Calculated properties

| formula | symmetry | case | method | remark | result | expt. |
|---|---|---|---|---|---|---|
| scheelite-type lead(II) molybdate | - | - | PBE+D3 | D3 may have made this false | G_iso 24.9 GPa; polycrystalline elastic modulus E 66.3 GPa; isotropic transverse contraction ratio 0.330; elastic modulus C11 101 GPa; elastic modulus C12 60.1 GPa; elastic modulus C13 45.7 GPa | shear modulus 25 GPa (wulfenite, single crystal, 298 K, isotropic average), Young's modulus 66 GPa, Poisson's ratio 0.35, C11 108 GPa (experiment of Gabrielyan 1975), C12 68.3 GPa (single crystal), C13 52.8 GPa (single crystal) |
| potassium triniobate | Cmcm | - | r2SCAN+D3 | the highest of several in any direction | LO phonon frequency at Γ 1007 cm-1 | - |
| fluorite terbium(IV) oxide | - | 4f electrons treated as valence | LDA | - | heat of formation -3.5 eV atom⁻¹ | formation enthalpy -971.5 kJ/mol (298 K) |
| trirutile cobalt(II) antimonate | - | - | r2SCAN+U | - | cell volume per atom 11 Å^3/atom | volume 11.14 Å³/atom (diffraction) |
| B19 TiPt | - | - | r2SCAN+D3 | - | heat of formation -1.0 eV atom⁻¹ | - |
| Ag3CuS2 | I41/amd | - | GGA-PBEsol | - | cell volume per atom 17 Å^3/atom | volume 18.41 Å³/atom (diffraction) |
| Be2SiO4 | R-3 | - | rVV10 | - | elastic modulus C33 375 GPa; elastic modulus C44 84.4 GPa; elastic modulus C66 89.8 GPa | C33 391 GPa, C44 91.4 GPa (phenacite, single crystal, 298 K) |
| cubic perovskite CsCaCl3 | Pm-3m | - | revTPSS | - | heat of formation -2.4 eV atom⁻¹ | - |
| CaPtO3 | Cmcm | - | LDA | - | elastic modulus C33 352 GPa; elastic modulus C44 73.8 GPa; elastic modulus C66 96.8 GPa | - |
| CrB-type PrNi | - | - | BEEF-vdW | - | cell volume per atom 23 Å^3/atom | volume 22.06 Å³/atom (diffraction) |
| olivine lithium ferrophosphate | - | - | vdW-DF-cx | - | Fe spin magnetic moment ms 3.29 Bohr magnetons | ordered moment 3.8 μB (olivine, for Fe, neutron diffraction) |
| AlB2-type thorium disilicide | - | - | GGA-PBEsol | - | cell volume per atom 20 Å^3/atom | volume 20.38 Å³/atom (diffraction) |
| CsInTe2 | C2/c | - | revTPSS | - | calculated band gap 1.7 eV | CsInTe2 (I4/mcm): band gap 2.16 eV |
| europium iron garnet (EuIG) | - | - | GGA-PBEsol | - | heat of formation -2.0 eV atom⁻¹ | - |
| rutile SnO2 | P42/mnm | - | r2SCAN+D4 | without LO-TO splitting | highest Γ-point phonon frequency 771 cm-1 | highest zone-centre phonon 776 cm⁻¹ (rutile, B2g Raman) |
| Eu3Sb4S9 | Pnma | - | revPBE+D3 | - | heat of formation -1.1 eV atom⁻¹ | - |
| rock-salt NaCl | Fm-3m | - | vdW-DF3-opt2 | - | longitudinal sound velocity 4.74 km s⁻¹; transverse sound velocity 2.75 km s⁻¹; characteristic Debye temperature Θ 322 K | longitudinal speed of sound 4.6 km/s (halite), transverse speed of sound 2.71 km/s (rock salt), Debye temperature 322 K (from elastic constants) |
| Sr2SnSe5 | P21212 | - | HSE06+D3 | - | calculated band gap 1.8 eV | - |
| chalcopyrite cadmium tin diarsenide | - | - | r2SCAN0 | - | cell volume per atom 28 Å^3/atom | - |
| cadmium selenochromite spinel | - | - | BLYP | of the electrons alone, at long wavelengths | index of refraction 3.54; birefringence 0.000 | refractive index 3.02 (spinel, 298 K) |
| GdPd3 | Pm-3m | - | optB88-vdW | in its own antiferromagnetic order | net magnetization 0.0 μB per atom | saturation moment per atom 1.75 μB (cubic AuCu3 type, 1.8 K, isothermal magnetisation) |
| gadolinium orthovanadate | I41/amd | - | vdW-DF2 | - | heat of formation -3.4 eV atom⁻¹ | - |
| wurtzite cadmium(II) sulfide | - | using the r2SCAN-rVV10 relaxed structure | r2SCAN+rVV10 with independent particles and HSE06's gap, at 589 nm | - | index of refraction 2.47; birefringence 0.00350 | refractive index 2.5 (visible spectrum), size of the birefringence 0.014 (single crystal, at 550 nm) |
| tetragonal CsAuI3 perovskite | I4/mmm | - | r2SCANh | - | cell volume per atom 43 Å^3/atom | volume 41.49 Å³/atom (297 K, diffraction) |